Simulation summary

[PBEsol] cubic dirubidium selenide, +2.4% biaxial strain in the (001) plane, other dimensions held: electron effective mass = 0.31 electron masses
[PET-OMAD-S (machine-learned potential)] SnGe in F-43m, +3% biaxial strain in the (001) plane: energy relative to the unstrained cell = 10.45 meV/atom, mean in-plane stress, positive in tension = 1.934 GPa
[PET-OMAD-S+D3(BJ) (machine-learned potential)] Be2C (diberyllium carbide) in Fm-3m, +1.6% uniaxial strain along [111]: energy relative to the unstrained cell = 2.305 meV/atom, uniaxial stress, positive in tension = 6.935 GPa
[r2SCAN] MoPd3 in I4/mmm: bulk modulus = 231 GPa
[PBE+D3] ZB indium monophosphide, -1.2% uniaxial strain along [110]: hole mass (harmonic mean over directions) = 0.124 m_e; vs observed: unstrained InP (F-43m): hole mass = 0.4 m_e (averaged)
[PBE] LiI (lithium iodide) in Fm-3m, +1.5% biaxial strain in the (001) plane, other dimensions held (remark: doubtful: the result may owe much to the strain of another method's geometry): electron effective mass = 0.57 electron masses
[HSE06@PBE] tetragonal germanium oxide, at 8 GPa: calculated smallest direct gap = 3.859 eV; vs observed: GeO2 (rutile, P42/mnm) at ambient pressure: band gap = 4.68 eV (10 K, optical absorption)
[LDA] NbWMoNi in F-43m: density of states within about 0.2 eV of the Fermi level = 1.222 states/eV per atom, mean Fermi velocity = 2.657 10⁵ m/s, shear modulus (Hill average) = 43.94 GPa, Young's modulus (Hill average) = 124.9 GPa, elastic constant C11 = 279.8 GPa, elastic constant C12 = 255.4 GPa
[LDA] hexagonal La2O2S in P-3m1, +2.4% biaxial strain in the (0001) plane: hole mass (harmonic mean over directions) = 1.836 m_e
[PET-OMAD-S (machine-learned potential)] LiF in Fm-3m: volume = 8 Å³ per atom; vs observed: volume = 8.17 Å³/atom (diffraction)
[LDA] zinc-blende cadmium(II) telluride: calculated band gap = 0.6 eV; vs observed: band gap = 1.45 eV (bulk)
[PBEsol] NaAg2 in Fd-3m: lattice constant a = 7.851 Å, density = 6.552 g/cm³, mean distance to the nearest neighbour = 2.936 Å, shortest distance from Na to its first shell of neighbours = 3.255 Å, longest distance from Na to its first shell of neighbours = 3.400 Å; vs observed: a = 7.95 Å (quoted from Feschotte and Spitz)